DFT results

Calculations on CdGaGeH (space group P3m1, trigonal) with DFT-PBE yield a heat of formation of 0.3 eV per atom.
With PBEsol+U, we obtain for SrBaTi$_{2}$O$_{6}$ (space group Amm2, orthorhombic) an electron band mass of 0.82 m_0.
Calculations on AgAlMo2O8 (space group P2/c, No. 13) with DFT-PBEsol yield an electron band mass of 2.89 m_0.
With revPBE, we obtain for ZrTaC$_{2}$ (space group P4/mmm, tetragonal) a heat of formation of -0.8 eV per atom.
Calculations on In4GaAl2Sb7 (space group R3m) with PBE+D2 (remark: doubtful: it includes the strain energy of another functional's geometry) yield a heat of formation of 0.1 eV per atom.
Calculations on Hg$_{2}$ZnSeTe$_{2}$ (space group I$\bar{4}$m2, tetragonal) with DFT-PBEsol yield a heat of formation of -0.2 eV per atom.
Calculations on WSnC$_{2}$ (space group P3m1, trigonal) with DFT-PBEsol (remark: doubtful: it includes the strain energy of another functional's geometry) yield a heat of formation of 0.8 eV per atom.
Calculations on a sheet of stannous oxide (biaxial strain ε$_{∥}$ = +0.5%) with DFT-PBE (remark: doubtful: the differences between the cells may be largely numerical noise or rounding) yield a lowest zone-center optical phonon frequency (negative if imaginary) of 87.37 1/cm.
With DFT-PBE, we obtain for 8H-zinc(II) sulfide (biaxially strained by -3% in the (0001) plane) an electron band mass of 0.18 m_0. Experimentally, unstrained ZnS (phase not stated) has an electron mass of 0.27 m_e (300 K, zincblende and wurtzite not distinguished).
With DFT-PBE, we obtain for alpha-Ta2C (space group P-3m1) (-1.2% biaxial strain in the (0001) plane) (remark: doubtful: it includes the strain energy of another functional's geometry) an energy relative to the unstrained structure of 17.11 meV/atom.
With DFT-PBE, we obtain for HfZr (space group P$\bar{6}$m2, hexagonal) (biaxially strained by +3% in the (0001) plane) an average volume per atom of 24 Å³ per atom.
With LAK, we obtain for TaTiS$_{2}$Se$_{2}$ (space group P$\bar{6}$m2, hexagonal) a near-Fermi-level density of states (DOS, window half-width ≈ 0.2 eV) of 0.413 states/eV per atom.
With GFN1-xTB (tight binding), we obtain for SiGe (space group Pm, monoclinic) (under uniaxial strain of -2% in the [001] direction) (remark: without LO-TO splitting) a maximum zone-center phonon frequency (no LO-TO splitting) of 438 1/cm. Experiment gives Si0.5Ge0.5 (diamond-type random alloy, Fd-3m) a highest zone-centre phonon of 490 cm⁻¹ (film, 300 K, Raman scattering).
Calculations on CoNiAl (space group Cm, monoclinic) with DFT-PBE yield a net spin moment of 0.3 μ_B/atom.
With PET-OMat-S (machine-learned potential), we obtain for MgZnO2 (space group P3m1) (+2% biaxial strain in the (0001) plane) (remark: without LO-TO splitting) a maximum zone-center phonon frequency (no LO-TO splitting) of 498 1/cm.
Calculations on CuAgGa$_{2}$Se$_{4}$ (space group I$\bar{4}$, tetragonal) with DFT-PBEsol yield a heat of formation of -0.4 eV per atom.
Calculations on AgO (space group P42/mmc) with DFT-PBEsol (remark: doubtful) yield a heat of formation of -0.2 eV per atom. When AgO (P21/c) is measured, the formation enthalpy is -0.0629 eV/atom (298 K).
With SevenNet-0 (machine-learned potential), we obtain for In$_{2}$Ga$_{2}$PAs$_{3}$ (space group R3m, rhombohedral) a heat of formation of -0.3 eV per atom.
Calculations on a sheet of tin(II) sulfide with DFT-HSE06 yield a calculated minimum direct band gap of 1.963 eV.
With AM05, we obtain for α-caesium lead iodide (space group Pm$\bar{3}$m, cubic) an average volume per atom of 51 Å³ per atom. Experimentally, CsPbI3 (Pnma) has a volume of 47.46 Å³/atom (295 K, diffraction).
With optB88-vdW, we obtain for HfTiTe4 (space group P-3m1) a near-Fermi-level density of states (DOS, window half-width ≈ 0.2 eV) of 0.393 states/eV per atom.
Calculations on LiMg$_{2}$Mn$_{3}$O$_{8}$ (space group R3m, rhombohedral) (biaxially strained by -2.4% in the (0001) plane) with DFT-PBEsol yield a net spin moment of 0.6 μ_B/atom.
With DFT-PBEsol, we obtain for NiSi$_{3}$P$_{4}$ (space group I$\bar{4}$2m, tetragonal) (biaxially strained by +0.75% in the (110) plane) a lattice strain perpendicular to the (110) planes of -0.476 %.
Calculations on In$_{2}$GaAlN$_{4}$ (space group Cm, monoclinic) with LAK yield an electron band mass of 0.16 m_0.